We ran hybrid DFT (HSE06) on a K2NaScF6(1 0 0) slab [I4/m] (11.9 Å film) and found that its ionization energy is 8.18 eV. When a RhGeTe(1 0 0) slab [Pbca] (9.5 Å film) is calculated with HISS, the calculated smallest direct gap is 0.767 eV. We ran PBEsol+D3(BJ) on Li3AgCu2P2S8 [C2] (remark: doubtful: it includes the strain energy of another functional's geometry) and found that its enthalpy of mixing ΔH_mix from the Aem2 end members Ag2CuPS4 and Li2CuPS4 is -2.121 meV atom⁻¹. When a neutral native Cs interstitial in Cs2Cd2AsBi [P4mm] (24-atom cell) is calculated with r²SCAN+SOC, the DOS within ~0.4 eV of E_F is 0.178 states/eV per atom. We ran AM05 on a SiO2(0 0 1) slab [P21/c] (12.3 Å film) and found that its ionization energy is 8.24 eV. Experiment gives SiO2 (amorphous) an ionisation energy of 9.4 eV. When Pd substituting for Al in Zr3AlC2 MAX phase [P63/mmc] (1 in 6) is calculated with OFR2, the DOS within ~0.4 eV of E_F is 0.337 states/eV per atom. We ran DFT (r2SCAN) on a MgPt2Zn2Ga2(11-20) slab [R-3m] (4.3 Å film) and found that its E_surf is 1.04 J/m2. When TiRu2Pt2Al3 [P4mm] is calculated with DFT (r2SCAN), the DOS within ~0.2 eV of E_F is 0.284 states/eV per atom. We ran optB88-vdW on the (001) surface of Mg5YAg6 [P2/m] (7.1 Å film) (remark: doubtful) and found that its DOS within ~0.2 eV of E_F is 0.576 states/eV per atom. We ran DFT (PBEsol) on a neutral vacant Ti site (site 1 of 3) in Ti3TaAl8 [Amm2] (36-atom cell, from the pure elements) and found that its defect formation enthalpy ΔH_f is 1.95 eV. We ran DFT (PBEsol) on K6Cd6OCl17 [C2] and found that its unit-cell parameter a is 22.06 Å, its b lattice parameter is 10.13 Å and its unit-cell parameter c is 7.158 Å. When Sr substituting for Y in YAgCu [I4mm] (1 in 9) is calculated with DFT (PBEsol), the substitutional energy is 1.10 eV. When a Ni8Ga2Sb(0 0 1) slab [C2/m] (5.5 Å film) is calculated with HSEsol (remark: doubtful: it includes the strain energy of another functional's geometry), the E_surf is 2.20 J/m2. When substitutional Nb on the Sn site in Mg3CdSn2O8 [C2/m] (1 in 4) is calculated with DFT (PBEsol) (remark: doubtful: the moment doesn't fit the electron count, so bands are partly filled on this k-mesh), the net spin magnetic moment per cell is 0.625 Bohr magnetons and the max. atomic spin moment m_s is 0.290 Bohr magnetons. We ran DFT (PBEsol) on Ta2MoCrN4 [P-6m2] (remark: without LO-TO splitting) and found that its maximum zone-center phonon frequency (no LO-TO splitting) is 600 cm-1. When the (100) surface of BaPd2Sb2 [P4/nmm] (4.7 Å film) is calculated with DFT (PBEsol), the work function is 3.55 eV. When an YAlCO(11-20) slab [R-3m] (8.6 Å film) is calculated with N12, the calculated smallest direct gap is 0.862 eV. When the (010) surface of Sc5ZrN6 [C2/m] (14.3 Å film) is calculated with DFT-LDA, the DOS within ~0.2 eV of E_F is 0.151 states/eV per atom. When a RhSn4(0 0 1) slab [I41/acd] (11.6 Å film) is calculated with HISS, the work function is 4.55 eV. We ran rVV10 on Se substituting for Te (site 3 of 4) in GeBi4Te7 [P-3m1] (3.57% Se) and found that its calculated largest spacing between adjacent energy levels near the Fermi level is 0.381 eV and its calculated HOMO-LUMO gap is 0.381 eV. In experiments on undoped GeBi4Te7 (P-3m1), the band gap is 0.21 eV (powder, temperature dependence of resistivity in the intrinsic region). When a neutral Ti vacancy (12-fold site) in Ti3B2 [P4/mbm] (30-atom cell, B-rich) is calculated with DFT (r2SCAN), the defect formation enthalpy ΔH_f is 0.75 eV. When substitutional Fe on the Al site in Ca4Al6O13 [I-43m] (1 in 12) is calculated with DFT (r2SCAN), the calculated largest spacing between adjacent energy levels near the Fermi level is 3.043 eV and the calculated HOMO-LUMO gap is 3.043 eV. When substitutional Ni on the Nb site in fergusonite LaNbO4 (1 in 4) is calculated with BEEF-vdW, the net spin magnetic moment per cell is 5 Bohr magnetons and the max. atomic spin moment m_s is 2.048 Bohr magnetons. We ran DFT (r2SCAN) on substitutional Fe on the Pd site in Ta2PdS6 [C2/m] (1 in 5) and found that its DOS within ~0.4 eV of E_F is 0.125 states/eV per atom, its near-E_F spin polarization is -17.81 %, its net spin magnetic moment per cell is 2.077 Bohr magnetons and its max. atomic spin moment m_s is 2.269 Bohr magnetons.